r²SCAN+rVV10 with independent particles and r²SCAN+rVV10's gap, at long wavelengths predicts that antimony selenobromide (SbSeBr) (space group P3m1) has an independent-particle birefringence Δn in the long-wavelength limit of 0.290 and a long-wavelength refractive index (IPA) of 3.30.

r²SCAN+rVV10 predicts that potassium triselenide (K2Se3) (space group Immm) has a volume of 28.1 A^3/atom. When K2Se3 (Cmc21) is measured, the volume is 30.89 Å³/atom (diffraction).

r²SCAN's bands fitted to HSE06's (with spin-orbit coupling) predicts that Be2GeO4 (space group P21/c) (temperature: 300, bands: hse06, carriers: electrons, doping: 19) has a HSE06+SOC band gap of the bands used of 6.41 eV.

G0W0 from r²SCAN (with r²SCAN's spin-orbit coupling added) predicts that RbAuO2 (space group Cmcm) has a calculated E_g^dir (G0W0+SOC) of 4.57 eV and a calculated G0W0+SOC direct–fundamental gap difference of 0.46 eV.

r2SCAN meta-GGA gives TaVH4 (space group R-3m) a volume of 7.2 A^3/atom.

DD-r²SCANH predicts that KNa2BN2 (space group I4/mmm) has an E_g^dir − E_g (DD-r2SCANH) of 0.42 eV.

r²SCAN+rVV10 gives K2I3Br (space group C2/m) a formation enthalpy of -1.17 eV per atom.

r²SCAN+rVV10 predicts that SrSb2SeF (space group C2/m) has a formation enthalpy of -1.79 eV per atom.

r2SCAN meta-GGA predicts that K5BiWO4 (space group C2) (NSP calculation) has a formation enthalpy of -1.68 eV per atom.

HSE06 hybrid DFT gives α-NaFeO2-type SrHfN2 a calculated minimum direct band gap of 1.84 eV, a theoretical density of 8.58 g/cc and an energy above the convex hull of competing phases of 11 meV/atom.

r²SCAN+rVV10 predicts that Ba2BiScO6 (space group Fm-3m) has a formation enthalpy of -2.76 eV per atom.

r²SCAN+rVV10 gives antiperovskite potassium auride oxide a calculated band-gap energy of 0.64 eV.